Crystal  Symmetry  Functional  Result  expt.
tetragonal YLiO2  -  r²SCAN+U  computed electronic band gap 4.99 eV  -
orthorhombic MnCaO3  Fddd  r²SCAN+U  ρ_calc 3.98 g/cc; decomposition energy (negative if stable) 177 meV per atom  -
V2F5  C2  r²SCAN+U  ρ_calc 3.86 g/cc; decomposition energy (negative if stable) 25 meV per atom; N(EF) 0.22 per eV per atom  -
Cs3YF6  I4/mmm  r2SCAN  volume 25.3 A^3/atom  volume = 23.21 Å³/atom (diffraction)
CmTa4C5  R-3m  r2SCAN  ρ_calc 14.29 g/cc; decomposition energy (negative if stable) -1 meV per atom; cohesive energy 7.97 eV per atom; N(EF) 0.25 per eV per atom  -
hexagonal ZnKAs  P63/mmc  optB86b-vdW  ΔHf -0.51 eV per atom  -
tetragonal BaK2SbH  P4/mbm  HSEsol  volume 30.7 A^3/atom  -
CuZnGa4S8  P1  r2SCAN  maximum magnetic moment on an individual atom 0.34 μ_B; net magnetization 0.00 T; E(lowest non-FM order) − E(FM) -5 meV per magnetic atom  -
kyanite (Al2SiO5)  P-1  r²SCAN0  volume 9.0 A^3/atom  volume = 9.13 Å³/atom (diffraction)
B2SeS2  Cm  r²SCAN+rVV10  volume 25.2 A^3/atom  -
SrWO4  I-42m  PBE  ρ_calc 5.49 g/cc; decomposition energy (negative if stable) 83 meV per atom; cohesive energy 6.35 eV per atom  SrWO4 (scheelite, I41/a): density = 6.354 g/cm³
Ca3La3CoBi2  P-62m  r2SCAN  ΔHf -0.54 eV per atom  -
VReB  Cmcm  r2SCAN  magnetic moment per atom 0.00 Bohr magnetons per atom  -
trigonal Al3BC2  P-3m1  HSE06  computed electronic band gap 0.93 eV  -
orthorhombic SrP2O6  Fdd2  HSE06  ΔHf -2.62 eV per atom  SrP2O6 (phase not stated): formation enthalpy = -587.5 kcal/mol, or -2.831 eV/atom (derived from vapour pressure data, Knudsen effusion)
monoclinic CoBiAsO6  C2  r2SCAN  maximum magnetic moment on an individual atom 0.71 μ_B; net magnetization 0.00 T; E(lowest non-FM order) − E(FM) -1 meV per magnetic atom  -
hexagonal MgOHCl  P63mc  HSE06  computed electronic band gap 5.83 eV  -
GdOs2Si2  I4/mmm  r2SCAN  maximum magnetic moment on an individual atom 7.09 μ_B; net magnetization 1.00 T; unsigned degree of spin polarisation at EF 14 %; E(lowest non-FM order) − E(FM) 6 meV per magnetic atom  -
tetragonal BeLi2P2  P-421m  r2SCAN  ρ_calc 1.99 g/cc; decomposition energy (negative if stable) 84 meV per atom; cohesive energy 3.30 eV per atom  -
tetragonal Au2BaSe2  I41/amd  HSE06  computed electronic band gap 2.23 eV  -
talc (Mg3Si4O12H2)  P-1  r²SCAN+rVV10  magnetic moment per atom 0.00 Bohr magnetons per atom  -
monoclinic WRb2O4  C2/m  LDA  volume 18.8 A^3/atom  volume = 20.38 Å³/atom (diffraction)
orthorhombic U2GdO5F  Imm2  HSE06  computed minimum direct energy gap 2.68 eV; ρ_calc 9.89 g/cc  -
hexagonal Pd3Sc3GeAs2  P-62m  r2SCAN  ΔHf -1.15 eV per atom  -
RbCeGa8  I41/amd  r2SCAN  volume 21.0 A^3/atom  -
PbLuCuSe3  Cmcm  HSE06  computed minimum direct energy gap 2.13 eV  -
hexagonal BeBaSi  P63/mmc  r²SCAN+rVV10  volume 24.1 A^3/atom  -
monoclinic Cs2SiTe3  C2/m  HSE06  computed electronic band gap 1.84 eV  -
Cu3NiO4  P-1  r2SCAN  volume 9.7 A^3/atom  -
half-Heusler MgLiN  -  r2SCAN  compression modulus 108 GPa  -
monoclinic ReNF  P21/c  r2SCAN  volume 12.1 A^3/atom  -
trigonal Ce2O2CN2  P-3m1  r2SCAN  maximum magnetic moment on an individual atom 0.91 μ_B; net magnetization 0.00 T; E(lowest non-FM order) − E(FM) -3 meV per magnetic atom  -